First-principles data

compound & space group & system & theory & remark & result & measured \\
\hline
NiPt$_2$Co & Cm & -1.5% strain along the [100] axis, no transverse cell relaxation & DFT (PBEsol) & - & magnetic moment 0.80 μB per atom & - \\
hexagonal-diamond Ge & P6$_3$/mmc & under uniaxial strain of -1% in the [11$\bar{2}$0] direction & revPBE & - & strain energy 0.849 meV atom⁻¹; σ$_{uniaxial}$ (tensile > 0) -1.143 GPa & - \\
Tl$_3$Ru & P4$_2$/mnm & - & r2SCAN meta-GGA & - & density 12.13 g/cm3; ⟨d$_{NN}$⟩ 2.737 Å; a 7.212 Å; c-axis lattice parameter 7.517 Å; average distance from the Tl site to its first coordination shell 2.805 Å & - \\
MoSnSe$_4$ & P3m1 & - & rev-vdW-DF2 & doubtful & near-Fermi-level density of states (DOS, window half-width ≈ 0.2 eV) 0.305 states/eV per atom & - \\
Hf$_3$SnO$_8$ & P3m1 & - & DFT (PBE) & - & computed smallest direct gap 3.982 eV & - \\
NbAlPb$_2$O$_6$ & P4/mmm & - & MACE-MPA-0 (machine-learned potential) & without LO-TO splitting & maximum zone-center phonon frequency (no LO-TO splitting) 655 cm⁻¹ & - \\
NdCoB2 & Pmn21 & - & PET-OMat-S (machine-learned potential) & - & bulk elastic modulus 122 GPa & - \\
SnCdCe$_2$O$_6$ & R3 & - & MACE-MPA-0+D3(BJ) (machine-learned potential) & - & ΔE$_f$ -2.57 eV/atom & - \\
Al3B5N8 & Amm2 & - & HSE06 hybrid DFT & - & computed band-gap energy 4.06 eV & - \\
Zr$_3$Hf$_2$CN$_4$ & R$\bar{3}$m & +1% biaxial strain parallel to (0001) & r2SCAN meta-GGA & - & cell volume per atom 12.2 Å3/atom & - \\
ordered Hg$_{0.5}$Mg$_{0.5}$S & P3m1 & - & DFT (PBE) & - & bulk elastic modulus 53 GPa & - \\
Sn$_2$NbS$_6$ & P$\bar{3}$m1 & at a pressure of 2 GPa & DFT-LDA & - & near-Fermi-level density of states (DOS, window half-width ≈ 0.2 eV) 0.279 states/eV per atom & - \\
WSeTe & - & sheet & HSEsol & - & computed band-gap energy 1.73 eV & - \\
Au$_2$Na$_4$CSe & Amm2 & - & PET-OMAD-S (machine-learned potential) & - & bulk elastic modulus 37 GPa & - \\
ordered Ge$_{1.5}$Si$_{1.5}$N$_4$ & C2 & +2.4% strain along the [001] axis, no transverse cell relaxation & PBE+D3(BJ) & - & computed band-gap energy 2.98 eV & - \\
Hf8C5 & R-3m & -2% biaxial strain in the (0001) plane & revTPSS & - & near-Fermi-level density of states (DOS, window half-width ≈ 0.4 eV) 0.405 states/eV per atom & - \\
WTe$_2$ & - & two-dimensional crystal & DFT (PBE) & - & valence band maximum below the vacuum level 4.71 eV & - \\
SnZnCu$_2$O$_4$ & P$\bar{3}$m1 & -0.5% biaxial strain parallel to (0001) & DFT (PBEsol) & - & relative change in the (0001) interplanar spacing 0.347 % & - \\
CdLi$_2$SiTe$_4$ & I$\bar{4}$ & - & DFT (PBE) & - & Voigt–Reuss–Hill shear modulus 10.92 GPa; Hill-averaged Young's modulus 28.64 GPa; second-order elastic constant C$_{11}$ 35.34 GPa; second-order elastic constant C$_{12}$ 17.78 GPa; second-order elastic constant C$_{13}$ 21.81 GPa & - \\
AlN & - & +2.4% biaxial strain parallel to (0001) & MEAM (force field) & - & cell volume per atom 10.6 Å3/atom & unstrained AlN (P63mc): volume 10.43 Å³/atom (diffraction) \\
MgGeN2 & R3m & - & DFT (PBE) & - & cell volume per atom 12.3 Å3/atom & - \\
AlBNAs & R3m & -0.75% biaxial strain parallel to (10$\bar{1}$0) & HSE06@PBE & - & computed band-gap energy 0.90 eV & - \\
Al$_3$Co$_4$B$_2$ & P4/mmm & - & DFT (PBE) & - & ΔE$_f$ -0.44 eV/atom & - \\
ordered Ga$_{0.75}$Al$_{0.25}$Sb & Amm2 & under uniaxial strain of -2% in the [010] direction & PBE0@PBE & - & computed band-gap energy 1.51 eV & - \\
NbTaLi$_{16}$P$_8$O & R3 & - & DFT (PBEsol) & - & cell volume per atom 15.7 Å3/atom & - \\
B$_3$SbP$_2$ & Cc & - & DFT-LDA & - & directionally averaged hole effective mass (harmonic mean) 0.302 mₑ & - \\
wurtzite GaP & P6$_3$mc & -1.5% biaxial strain parallel to (0001) & PBE+D3 & - & strain energy 5.848 meV atom⁻¹; average of the two in-plane principal stresses (tension taken as positive) -3.051 GPa & - \\
rhombohedral BiAgSe$_2$ & R$\bar{3}$m & ε$_{biax}$ = +1.6% in the (10$\bar{1}$0) plane, all other strains zero & DFT (PBE) & - & ⟨d$_{NN}$⟩ 2.923 Å; shortest bond length from Se to its first coordination sphere 2.898 Å; longest Se bond length in the first coordination shell 3.006 Å & - \\
K2TeOF4 & Cmcm & at 1.5 GPa & DFT (PBEsol) & - & effective mass of electrons 1.64 mₑ & - \\
TiSnPb$_2$O$_6$ & P4mm & - & LAK & - & cell volume per atom 13.5 Å3/atom & - \\
GaCuO$_2$ & P3m1 & - & DFT-LDA & - & cell volume per atom 11.6 Å3/atom & GaCuO2 (R-3m): volume 11.32 Å³/atom (diffraction) \\
ordered AlP$_{0.4}$As$_{0.6}$ & R3m & - & MACE-MPA-0+D3(BJ) (machine-learned potential) & - & frequency of the lowest Γ-point optical mode (negative values denote imaginary frequencies) 55.62 cm⁻¹ & - \\